| Formula | Symmetry | Case | Functional | Remark | Result | experiment |
|---|---|---|---|---|---|---|
| HfZrNbN₃ | Imm2 | - | DFT (PBEsol) | - | computed band gap 0.00 eV | - |
| Mg₃SbBi | P3m1 | (0001) in-plane biaxial strain of +0.8% | DFT (PBE) | - | strain energy 1.037 meV atom⁻¹; mean in-plane stress (negative in compression) 0.703 GPa | - |
| MgCr2O4 | Fd-3m | -0.8% uniaxial strain along [111] | DFT (PBEsol) | not the ground state | directional harmonic mean hole mass ⟨1/mh*⟩⁻¹ 3.090 mₑ; maximum site-projected spin moment 2.835 μ_B; strain energy 0.566 meV atom⁻¹; uniaxial stress σ (positive in tension) -1.970 GPa | unstrained MgCr2O4 (Fd-3m): ordered moment 2.63 μB (for Cr, 4.2 K) |
| WSTe | - | freestanding sheet | DFT (PBE) | doubtful | IP 5.24 eV | - |
| ZrGeO₄ | P2₁/c | - | rigid-ion Morse (force field) | without LO-TO splitting | highest optical phonon frequency at Γ 961 cm^-1 | ZrGeO4 (I41/a): highest zone-centre phonon 802 cm⁻¹ (powder, Raman spectroscopy) |
| As | Pm3̄m | - | DFT (PBE) | doubtful: the k-mesh, or the interpolation on it, may be too coarse | compression modulus 79 GPa | As (R-3m): bulk modulus 59 GPa |
| TiVO4 | Imm2 | - | DFT (PBE) | doubtful: differences from other cells or methods may come from unequal k-meshes, smearings or other settings | spin polarization around the Fermi energy 94.17 % | - |
| CuMnSe₂ | R3̄m | - | LAK | doubtful: it includes the strain energy of another functional's geometry | formation enthalpy -0.46 eV per atom | - |
| WMoS4 | P-6m2 | +1% biaxial strain in the (0001) plane | PBE+D3(BJ) | - | directional harmonic mean hole mass ⟨1/mh*⟩⁻¹ 0.636 mₑ; strain energy 3.109 meV atom⁻¹; mean in-plane stress (negative in compression) 2.820 GPa | - |
| Ge₇Si₅ | C2 | - | GFN1-xTB (tight binding) | - | frequency of the lowest Γ-point optical mode (negative values denote imaginary frequencies) 67.77 cm^-1 | - |
| tetragonal HfO₂ | - | (110) in-plane biaxial strain of -1% | WC | - | strain energy 3.030 meV atom⁻¹; mean in-plane stress (negative in compression) -4.659 GPa | - |
| GeSiN₂O | P2₁ | - | DFT (PBE) | - | mean atomic volume 13.2 Å3/atom | - |
| PTaO₄ | Cmmm | +1% axial strain in the [010] direction | DFT (PBEsol) | - | unit-cell edge length a 6.480 angstrom; cell length b 6.620 angstrom; unit-cell parameter c 2.660 angstrom; mass per unit volume 8.029 g/cm^3; mean nearest-neighbor separation 1.771 angstrom; minimum first-shell distance around O 1.673 angstrom | - |
| MgFeGe | P6̄2m | - | PW91 | - | magnetic moment 0.61 μB per atom | - |
| As₈Te₉ | R3̄m | - | PBE+D3(BJ) | - | mean atomic volume 26.1 Å3/atom | - |
| PtTa4C4Sn | P3m1 | at 3 GPa | DFT (PBEsol) | - | electronic DOS in a window of about ±0.2 eV centered on the Fermi energy 0.578 states/eV per atom | - |
| Mn₃Zn₂In | P4/mmm | - | PET-OMat-S (machine-learned potential) | - | G_VRH 42.09 GPa; Hill Young's modulus EH 108.0 GPa; elastic modulus C11 136.4 GPa; elastic modulus C12 42.48 GPa; elastic modulus C13 74.86 GPa; elastic modulus C33 90.79 GPa | - |
| PbSiCSn | P3m1 | at a pressure of 1 GPa | DFT-LDA | doubtful | electronic DOS in a window of about ±0.2 eV centered on the Fermi energy 0.313 states/eV per atom | - |
| ordered In₀.₂₅Al₀.₇₅Sb | R3m | - | DFT (PBE) | - | frequency of the lowest Γ-point optical mode (negative values denote imaginary frequencies) 32.86 cm^-1 | - |
| ScInN2 | Pmn21 | +0.8% uniaxial strain along [001] | DFT (r2SCAN) | - | mean atomic volume 15.0 Å3/atom | - |
| ordered In₀.₅Ga₀.₅Sb | Cm | chemically ordered, P1 | DFT (PBEsol) | - | unit-cell edge length a 23.20 angstrom; cell length b 4.457 angstrom; unit-cell parameter c 7.754 angstrom; mass per unit volume 5.640 g/cm^3; mean nearest-neighbor separation 2.693 angstrom; lattice parameter β (conventional cell) 109.4 deg | - |
| 2H delafossite CuInO₂ | - | (112̄0) in-plane biaxial strain of -0.8% | DFT (PBEsol) | - | mean atomic volume 13.6 Å3/atom | unstrained CuInO2 (R-3m): volume 13.60 Å³/atom (diffraction) |
| CdAs₂ | I4₁22 | (001) in-plane biaxial strain of +3% | PW91 | - | mean atomic volume 27.7 Å3/atom | - |
| AlB6N4As3 | Cm | - | AM05 | - | electronic DOS in a window of about ±0.4 eV centered on the Fermi energy 0.128 states/eV per atom | - |
| KRuMnAs₂ | I4̄m2 | - | PET-OMat-S (machine-learned potential) | - | frequency of the lowest Γ-point optical mode (negative values denote imaginary frequencies) 94.66 cm^-1 | - |
| ordered Sn₀.₅Ge₀.₂₅Si₀.₂₅O₂ | P1 | - | DFT (PBEsol) | - | me* 0.24 mₑ | - |
| KCaZrTaO₆ | F4̄3m | at a pressure of 6 GPa | DFT (PBE) | - | computed direct band gap 2.823 eV | - |
| Ti₃Ni₅ | Im3̄m | - | DFT (r2SCAN) | - | electronic DOS in a window of about ±0.2 eV centered on the Fermi energy 1.102 states/eV per atom | - |
| marcasite-type NiSb₂ | - | (010) in-plane biaxial strain of +1.6% | r2SCAN+rVV10 | - | electronic DOS in a window of about ±0.2 eV centered on the Fermi energy 0.391 states/eV per atom | - |
| PtMo3Te8 | Pmm2 | +1.5% biaxial strain in the (010) plane | rev-vdW-DF2 | - | electronic DOS in a window of about ±0.4 eV centered on the Fermi energy 0.431 states/eV per atom | - |
| orthorhombic CsPbBr₃ | - | (001) in-plane biaxial strain of -2.4% | DFT (PBEsol) | - | largest Br–ligand distance in the first coordination shell 3.188 angstrom; lattice strain Δd/d0 of the (001) planes 2.206 % | - |
| ordered Hf₀.₂₅Ti₀.₇₅Si | Pm | (001) in-plane biaxial strain of -3% | DFT-LDA | - | mean atomic volume 14.3 Å3/atom | - |